## Hf2Mo2C3 (P-1), neutral Hf interstitial, 35-atom cell
rev-vdW-DF2 results
electronic DOS in a window of about ±0.4 eV centered on the Fermi energy: 0.393 states/eV per atom

## IrCuZnGa (I-4m2)
DFT (r2SCAN) results
electronic DOS in a window of about ±0.2 eV centered on the Fermi energy: 0.291 states/eV per atom
mean Fermi velocity ⟨v_F⟩: 7.684 10⁵ m/s

## chalcopyrite CdSnAs2 (I-42d)
PBE0 results
computed largest energy gap near the Fermi level: 0.744 eV
computed occupied-unoccupied gap: 0.744 eV
experimental value: band gap = 0.26 eV

## Mn3Ga4 (R-3m)
PET-OMat-S (machine-learned potential) results
G_VRH: 35.88 GPa
E_VRH: 91.26 GPa
elastic stiffness c11: 159.3 GPa
elastic stiffness c12: 77.58 GPa
elastic stiffness c13: 30.08 GPa
elastic stiffness c33: 73.29 GPa

## Ag3Cu, (0001) film, about 9 Å thick, with Mg for the outermost Ag
TM results
computed electronic band gap: 0.0 eV

## IrRhGe4 (I41/amd), (110) facet, 8.3 Å thick layer
hybrid DFT (HSE06) results
electronic DOS in a window of about ±0.2 eV centered on the Fermi energy: 0.341 states/eV per atom

## Cd5S2Se3 (R3m), (11-20) facet, 4.2 Å thick layer
rev-vdW-DF2 results
valence band maximum below the vacuum level: 5.9 eV

## A15 Mo3Ge (Pm-3n), V substituting for Mo, 1 in 24
DFT (PBEsol) results
substitution energy E_sub: -0.6 eV